Simulation summary

Mo1 S1 Se3 W1 (Pmc2_1, no. 26) by HSE06+D3 => volume 19.6 Å³ per atom
NaMnCl3 (sodium manganese chloride) (R-3, no. 148) by SevenNet-0 (machine-learned potential) => volume 24.0 Å³ per atom; vs expt.: volume 23.36 Å³/atom (diffraction)
CaZrO3 (calcium zirconium oxide) (R-3, no. 148) by SevenNet-0 (machine-learned potential) => volume 14.1 Å³ per atom; vs expt.: CaZrO3 (Pm-3m): volume 12.99 Å³/atom (diffraction)
ZrRhAs (zirconium rhodium arsenide) (F-43m, no. 216) by PBEsol => volume 18.4 Å³ per atom
Ca3 Fe1 O8 Pt1 Sr1 (Amm2, no. 38) by r2SCAN => volume 12.7 Å³ per atom
MnCoSi2 (manganese cobalt silicide) (C2/m, no. 12) by MACE-MPA-0 (machine-learned potential) => volume 10.4 Å³ per atom
Cu2 In1 S6 Sn2 Y1 (C2, no. 5) by MACE-MPA-0 (machine-learned potential) => volume 22.0 Å³ per atom
LaAl2Si2 (lanthanum aluminum silicide) (Fmmm, no. 69) by mBEEF => volume 18.8 Å³ per atom
Cd2 Hg6 S1 Se3 Te4 (Pm, no. 6) by PET-OMat-S (machine-learned potential) => volume 33.1 Å³ per atom
Ba2PtAs2 (barium platinum arsenide) (C2/m, no. 12) by PET-OMat-S (machine-learned potential) => volume 29.6 Å³ per atom
CdHg3Te4 (Amm2) by PBEsol => volume 36.5 Å³ per atom
Cs3RbAu2P2 (cesium rubidium gold phosphide) (Pm, no. 6) by HSE06 => volume 34.9 Å³ per atom
intermetallic Ni4CoAu2In3 (Pm, no. 6) by MACE-MPA-0 (machine-learned potential) => volume 16.6 Å³ per atom
intermetallic BaIn2Ga (Amm2, no. 38) by PET-OMAD-S (machine-learned potential) => volume 27.4 Å³ per atom
intermetallic TiCo (Pnma, no. 62) by SevenNet-l3i5 (machine-learned potential) => volume 13.3 Å³ per atom
La3YBi3Sb (lanthanum yttrium bismuth antimonide) (Amm2, no. 38) by PBEsol => volume 33.6 Å³ per atom